Calculations on Bi₂Si₂O₇ (space group No. 12) (P = 12 GPa) with r²SCAN yield a lowest zone-center optical phonon frequency (negative if imaginary) of 70.16 cm⁻¹, a one-third of the trace of the high-frequency dielectric tensor of 4.197 and an orientationally averaged refractive index in the long-wavelength limit of 2.049.

With PBEsol, we obtain for MgSO₄ (space group No. 31) a cell volume per atom of 11 Å^3/atom. Experimentally, MgSO4 (Pnma) has a volume of 11.35 Å³/atom (diffraction).

Calculations on MnPt₅ (space group No. 65) with vdW-DF-C09 (remark: doubtful: it includes the strain energy of another functional's geometry) yield a formation energy from the elements of -0.2 eV atom⁻¹.

With r²SCAN, we obtain for In₆AsPS₄ (space group No. 12) a formation energy from the elements of -0.5 eV atom⁻¹.

With SevenNet-0 (machine-learned potential), we obtain for CuGeF₆ (space group No. 2) (under biaxial strain of -1.5% in the (001) plane) (remark: without LO-TO splitting) a highest phonon wavenumber at q = 0 (without LO–TO splitting) of 587 cm⁻¹.

With r²SCAN, we obtain for Be2Zn2SeS3 (space group C2) a lowest zone-center optical phonon frequency (negative if imaginary) of 108.9 cm⁻¹, a one-third of the trace of the high-frequency dielectric tensor of 5.434 and an orientationally averaged refractive index in the long-wavelength limit of 2.331.

Calculations on Nb₄VCrC₂N₄ (space group No. 8) (under biaxial strain of -3% in the (100) plane) with PBEsol (remark: without LO-TO splitting) yield a highest phonon wavenumber at q = 0 (without LO–TO splitting) of 771 cm⁻¹.

Calculations on TiMoN₂ (space group No. 141) with SevenNet-l3i5 (machine-learned potential) yield a formation energy from the elements of -0.9 eV atom⁻¹.

Calculations on AsSeCl (space group P21/m) with rVV10 yield a formation energy from the elements of -0.5 eV atom⁻¹.

Calculations on La3FeRu2Co6 (space group C2/m) with r²SCAN yield an electronic DOS in a window of about ±0.4 eV centered on the Fermi energy of 0.796 states/eV per atom, a spin polarization around the Fermi energy of -37.89 %, a Γ-point frequency of the computational cell's topmost phonon branch of 269.3 cm⁻¹, a highest spin moment of any atom of 2.844 μ_B and a ΔE_mix vs. R3̄m LaRuCo₂ and R3̄m LaFeCo₂ of -0.348 meV per atom.

With r²SCAN, we obtain for Mg₂AlNbO₆ (space group No. 225) a cell volume per atom of 11 Å^3/atom.

With WC, we obtain for SnHg₂TeSSe (space group No. 4) a harmonic mean of the directional hole effective masses of 0.563 m0.

Calculations on RbC (space group No. 189) with r²SCAN yield a lowest zone-center optical phonon frequency (negative if imaginary) of -34.22 cm⁻¹, a one-third of the trace of the high-frequency dielectric tensor of 2.639, an orientationally averaged refractive index in the long-wavelength limit of 1.625 and a signed birefringence (nε − nω) of 0.087.

With BLYP, we obtain for MgLaIr₂Ge₂ (space group No. 164) a cell volume per atom of 20 Å^3/atom.

With SCAN+rVV10, we obtain for CoSn₂ (space group No. 225) (under biaxial strain of -1% in the (001) plane) an electronic DOS in a window of about ±0.2 eV centered on the Fermi energy of 0.530 states/eV per atom, an average electron speed at the Fermi level of 6.088 10⁵ m/s, an energy difference ΔE with respect to the unstrained lattice of 1.814 meV per atom and an average of the two in-plane principal stresses (tension taken as positive) of -2.076 GPa.

With vdW-DF3-opt2, we obtain for SrAl₂GaSi (space group No. 107) an electronic DOS in a window of about ±0.2 eV centered on the Fermi energy of 0.449 states/eV per atom.

Calculations on CuAl4 (space group R-3m) (on the lattice of AgAl4) with r²SCAN yield a ρ0λ along c of 9.200 10⁻¹⁶ Ω m².

Calculations on AgNiGaAl (space group No. 99) with SCAN yield a theoretical E_gap of 0.0 eV.

With PBEsol, we obtain for CsRbLiInH6 (space group P3m1) (-1.6% biaxial strain in the (0001) plane) an energy difference ΔE with respect to the unstrained lattice of 1.290 meV per atom and an average of the two in-plane principal stresses (tension taken as positive) of -0.821 GPa.

Calculations on RbMgH₂F (space group No. 123) with PET-MAD-S 1.6 (machine-learned potential) yield a formation energy from the elements of -1.4 eV atom⁻¹.

Calculations on rutile-type ZrO2 (space group P42/mnm) (at 2 GPa) with r²SCAN (remark: without LO-TO splitting) yield a highest phonon wavenumber at q = 0 (without LO–TO splitting) of 790 cm⁻¹. Experiment gives ZrO2 (monoclinic, P21/c) at ambient pressure a highest zone-centre phonon of 753 cm⁻¹ (powder, Raman spectroscopy).

With r²SCAN+D3(BJ), we obtain for 2H-WSe₂ (-2% axial strain in the [0001] direction) (remark: without LO-TO splitting) a highest phonon wavenumber at q = 0 (without LO–TO splitting) of 312 cm⁻¹. When unstrained WSe2 (P63/mmc) is measured, the highest zone-centre phonon is 310 cm⁻¹ (resonant Raman scattering).

With r²SCAN, we obtain for Rh2IrCu3 (space group Amm2) a ρ of 12.67 g/cm³, a mean nearest-neighbor separation of 2.585 angstrom and a mean separation ⟨d⟩ between iridium and its 12 closest neighbors of 2.641 angstrom.

With optB86b-vdW, we obtain for Cu5In (space group P-6m2) a formation energy from the elements of 0.2 eV atom⁻¹.